Simulation summary

[r2SCAN] BaO in F-43m: Voigt–Reuss–Hill shear modulus = 8.89 GPa, Young's modulus (Voigt–Reuss–Hill average) = 25.27 GPa, relative energy E_rel (reference: P63/mmc structure) = 79.72 meV atom⁻¹, Voigt-Reuss-Hill Poisson ratio ν_VRH = 0.420; vs observed: BaO (Fm-3m): shear modulus 36.7 GPa; BaO (rock salt, Fm-3m): Poisson's ratio 0.256 (single crystal, 298 K, Hill average from single-crystal constants, ultrasonic pulse)
[r2SCAN] CaSiP₂ in I4̄2d: CBM effective mass = 0.53 m_e
[r²SCAN+rVV10] Mo₃IrRhAl₃ in P3m1 (remark: doubtful: the average over energy may be far from the value at the Fermi level itself, and can even change the other way): near-Fermi-level density of states (DOS, window half-width ≈ 0.2 eV) = 0.497 states/eV per atom
[PBEsol] LaCeTiAlO₆ in R3 (remark: doubtful): near-Fermi-level density of states (DOS, window half-width ≈ 0.4 eV) = 0.844 states/eV per atom
[HSE06] Ca₂ZnN₂ in C2/m: theoretical minimum direct energy gap = 1.324 eV; vs observed: Ca2ZnN2 (crystalline Ca2ZnN2, I4/mmm): smallest direct gap 1.9 eV (powder)
[HSE06] HfNbNiSi₃ in Amm2: near-Fermi-level density of states (DOS, window half-width ≈ 0.2 eV) = 0.293 states/eV per atom, Voigt–Reuss–Hill shear modulus = 76.74 GPa, Young's modulus (Voigt–Reuss–Hill average) = 197.4 GPa, Voigt-Reuss-Hill Poisson ratio ν_VRH = 0.286, polycrystalline longitudinal sound velocity = 5.831 km s⁻¹, transverse elastic wave velocity in the polycrystal = 3.193 km s⁻¹
[HSE12] Ta₅Rh in P4/mmm, under biaxial strain of +2% in the (001) plane: theoretical energy gap = 0.00 eV
[PET-OMat-S (machine-learned potential)] MgPrZn in P6̄2m: lowest optical phonon frequency at Γ (imaginary shown as negative) = 69.73 cm^-1
[SevenNet-l3i5 (machine-learned potential)] ordered Ba₀.₅Sr₀.₅CuSb in Imm2: Voigt–Reuss–Hill shear modulus = 20.78 GPa, Young's modulus (Voigt–Reuss–Hill average) = 54.09 GPa, highest phonon frequency at q = 0 for the cell used in the calculation = 155.8 cm^-1, mixing energy relative to BaCuSb and SrCuSb in the P63/mmc structure = 3.408 meV atom⁻¹, Voigt-Reuss-Hill Poisson ratio ν_VRH = 0.301, polycrystalline longitudinal sound velocity = 3.526 km s⁻¹
[BEEF-vdW] rhombohedral BaTiO₃, under biaxial strain of -0.8% in the (112̄0) plane: cell volume per atom = 13.4 Å³/atom; vs observed: unstrained BaTiO3 (R3m): volume 12.84 Å³/atom (diffraction)
[PBEsol] Al₂Pd₃Zn in P4/mmm (remark: without LO-TO splitting): ω_max(Γ) = 312 cm^-1
[r2SCAN] NbGe2 in I4/mmm: ΔEf = -0.25 eV per atom; vs observed: NbGe2 (hexagonal, P6222): formation enthalpy -87.1 kJ/mol (298 K, derived from disproportionation temperature and thermodynamic data)
[DD-RSH-CAM] LaSc₂H₃At₆ in Cm, at the lattice parameters of LaSc₂F₃At₆: theoretical minimum direct energy gap = 3.327 eV
[PBEsol] Al₂CS in I4̄2d: CBM effective mass = 0.32 m_e
[r2SCAN] YPdAgGe₂ in I4̄m2 (remark: without LO-TO splitting): ω_max(Γ) = 277 cm^-1
[PBEsol] Zn₃PBrI₂ in Pm: mh* (harmonic average over directions) = 0.403 m_e, Voigt–Reuss–Hill shear modulus = 14.47 GPa, Young's modulus (Voigt–Reuss–Hill average) = 37.04 GPa, Voigt-Reuss-Hill Poisson ratio ν_VRH = 0.280, polycrystalline longitudinal sound velocity = 3.151 km s⁻¹
[r2SCAN] KPF₆ in R3̄ (remark: without LO-TO splitting): ω_max(Γ) = 805 cm^-1
[rev-vdW-DF2] hexagonal La₂O₃: theoretical energy gap = 3.76 eV; vs observed: band gap 6.0 eV (approximate)
[HSE06] MgAg₂GeS₄ in P4̄2m: theoretical minimum direct energy gap = 1.841 eV
[HSE06] NaAgHgSiSeTe₃ in P1: theoretical energy gap = 1.01 eV
[Stillinger-Weber (force field)] ordered Hg₀.₅Zn₀.₅Se₀.₇₅Te₀.₂₅ in Cm, +2.4% (001) biaxial strain, out-of-plane dimension fixed: lowest optical phonon frequency at Γ (imaginary shown as negative) = 56.12 cm^-1
[r2SCAN] Ba₂SrZnS₄ in P2/m: ΔEf = -1.84 eV per atom
[SOGGA] MgPt₂Ni in C2/m: cell volume per atom = 13.7 Å³/atom
[rVV10] ordered Ta₀.₅Nb₁.₅Se in P4mm (remark: without LO-TO splitting): ω_max(Γ) = 242 cm^-1
[LDA] YAgSeS in P3m1, m/n superlattice, m = 1, n = 1: CBM effective mass = 0.22 m_e
[HSE06] SnSi₂CGe₂ in I4̄m2: lowest optical phonon frequency at Γ (imaginary shown as negative) = 61.40 cm^-1
[PBEsol] Ag2HgGeTe4 in I-4: bulk modulus K = 47 GPa
[vdW-DF2] vacancy-ordered double perovskite Cs₂RuBr₆: net spin moment = 0.22 μ_B/atom
[HSE06] Zr₂N in P4₂/mnm: theoretical energy gap = 0.00 eV
[WC] ordered In₀.₂₅Ga₀.₂₅Al₀.₅P in P4̄2m: theoretical energy gap = 1.42 eV
[PBEsol] Mn₃V₂O₈ in P1̄: bulk modulus K = 63 GPa; vs observed: Mn3V2O8 (Cmce): bulk modulus 116 GPa (high-pressure XRD to 12 GPa)
[TM] ordered CdSe₀.₂₅S₀.₅Te₀.₂₅ in Pm: mh* (harmonic average over directions) = 0.293 m_e, mixing energy relative to Cd₄Se₃Te and Cd₄S₃Te in the Pm structure = -2.554 meV atom⁻¹